Lattice constant a: theory against experiment

### Heusler DyCu2In
| source | value | notes |
|---|---|---|
| PBEsol | 6.534 Å | calculated |
| experiment | 6.593 Å | MnCu2Al type |

### YNi5 (P6/mmm)
| source | value | notes |
|---|---|---|
| PBE | 4.887 Å | calculated |
| PBEsol | 4.809 Å | calculated |
| experiment | 4.867 Å | diffraction |
| experiment | 4.893 Å | hexagonal |
| experiment | 4.892 Å | - |
| experiment | 4.883 Å | diffraction |

### Tb4NiCd (F-43m)
| source | value | notes |
|---|---|---|
| PBE | 13.54 Å | calculated |
| experiment | 13.534 Å | Guinier powder X-ray diffraction |

### LaPd2Ge2 (I4/mmm)
| source | value | notes |
|---|---|---|
| PBE | 4.41 Å | calculated |
| PBEsol | 4.337 Å | calculated |
| r2SCAN | 4.385 Å | calculated |
| experiment | 4.338 Å | CeAl2Ga2 type |

### beta-Ni3Sb (Fm-3m)
| source | value | notes |
|---|---|---|
| PBE | 5.933 Å | calculated |
| experiment | 5.96 Å | Fe3Al type (D0_3) |

### Mn3NiN (Pm-3m)
| source | value | notes |
|---|---|---|
| PBEsol | 3.729 Å | calculated |
| experiment | 3.881 Å | 295 K, neutron powder diffraction |
| experiment | 3.886 Å | cubic antiperovskite |

### ErGa3 (Pm-3m)
| source | value | notes |
|---|---|---|
| PBEsol | 4.164 Å | calculated |
| experiment | 4.211 Å | diffraction |

### D022 VAl3 (I4/mmm)
| source | value | notes |
|---|---|---|
| PBEsol | 3.739 Å | calculated |
| r2SCAN | 3.744 Å | calculated |
| LDA | 3.702 Å | calculated |
| PBE | 3.768 Å | calculated |
| HSE06 | 3.734 Å | calculated |
| experiment | 3.78 Å | diffraction |
| experiment | 3.777 Å | powder X-ray diffraction |